When La3Ta2N6 (I4/mmm) is measured, the volume is 15.38 Å³/atom (293 K, diffraction). Calculations on La3Ta2N6 (I4/mmm) with r²SCAN yield a volume of 15 Å³/atom.

In experiments on YbZn2 (Imma), the volume is 21.13 Å³/atom (diffraction). With r²SCAN, we obtain for YbZn2 (Imma) a volume of 20 Å³/atom.

Calculations on rhombohedral NbSeCl (R3m, no. 160) with r2SCAN+rVV10 yield a volume of 21 Å³/atom.

Calculations on KBaBi2O6 (I-42m) with r2SCAN+rVV10 yield a volume of 15 Å³/atom.

When Zn(OH)2 (P212121) is measured, the volume is 10.66 Å³/atom (120 K, diffraction). Calculations on orthorhombic zinc hydroxide (Cmc21, no. 36) with r2SCAN+D4 yield a volume of 8 Å³/atom.

Experimentally, LaAs (Fm-3m) has a volume of 28.72 Å³/atom (diffraction). With r2SCAN+rVV10, we obtain for rock-salt LaAs (Fm-3m) a volume of 29 Å³/atom.

Calculations on PdRuAs2S2 (P21) with r2SCAN+rVV10 yield a volume of 17 Å³/atom.

Calculations on hexagonal Ca2GaSiC6 (P-6m2, no. 187) with r²SCAN yield a volume of 14 Å³/atom.

With LDA, we obtain for orthorhombic cadmium tin phosphide (Pmc21, no. 26) a volume of 24 Å³/atom.

Experimentally, ThSb2 (P4/nmm) has a volume of 28.97 Å³/atom (diffraction). Calculations on tetragonal thorium diantimonide (P4/nmm, no. 129) with r²SCAN yield a volume of 30 Å³/atom.

Calculations on tetragonal Ti3P (I-4, no. 82) with r²SCAN yield a volume of 15 Å³/atom.

With r²SCAN, we obtain for tetragonal NaTlS2 (I41/amd, no. 141) a volume of 23 Å³/atom.

Calculations on triclinic KSCl5 (P1, no. 1) with r²SCAN yield a volume of 29 Å³/atom.

Measurements on LiNbWO6 (P-421m) find a volume of 11.29 Å³/atom (diffraction). Calculations on rhombohedral LiNbWO6 (R3, no. 146) with r²SCAN yield a volume of 12 Å³/atom.

Calculations on K2In2Al3F13 (C2/m) with r2SCAN+rVV10 yield a volume of 14 Å³/atom.

Measurements on V2O5 (Pmmn) find a volume of 12.80 Å³/atom (292 K, diffraction). Calculations on tetragonal vanadium pentoxide (I4/m, no. 87) (without spin polarization) with r²SCAN yield a volume of 12 Å³/atom.

With r2SCAN+rVV10, we obtain for monoclinic KB2F7 (C2, no. 5) a volume of 14 Å³/atom.

With r2SCAN+rVV10, we obtain for trigonal Cs3Sb2I3Br6 (P3m1, no. 156) a volume of 40 Å³/atom.

Calculations on cubic MoTc2Al (Fm-3m, no. 225) with r²SCAN yield a volume of 14 Å³/atom.

With r²SCAN, we obtain for RhTh2N2 (I4/mmm) a volume of 17 Å³/atom.

With r²SCAN, we obtain for LiMg2In (F-43m) a volume of 21 Å³/atom.

Calculations on L21 Cu2ZnAl with r²SCAN yield a volume of 13 Å³/atom.

With r²SCAN, we obtain for tetragonal Ti2CuBe2 (P4/mbm, no. 127) a volume of 12 Å³/atom.

With r²SCAN, we obtain for hexagonal HfCoSn (P-62m, no. 189) a volume of 17 Å³/atom.